compound	symmetry	system	experimental value	functional	remark	result
rock-salt NbC	-	at 1.5 GPa	NbC (Fm-3m) at ambient pressure: volume = 11.16 Å³/atom (diffraction)	DFT-PBEsol	-	volume per atom 10.9 Å^3/atom
GeCSi₄N₈	No. 160	-	-	PW91	doubtful: the gap is so narrow that the bands may be crossed or inverted	theoretical Eg (direct) 0.266 eV
MoSSe	P-6m2	-	MoSSe (P3m1): band gap = 1.96 eV (film, 1 layer, 13 K, scanning tunnelling spectroscopy)	HSE06@PBE	-	theoretical band gap 1.21 eV
Sn₂AuCu₂Ag₃	No. 160	-	-	MACE-MPA-0 (machine-learned potential)	-	volume per atom 17.9 Å^3/atom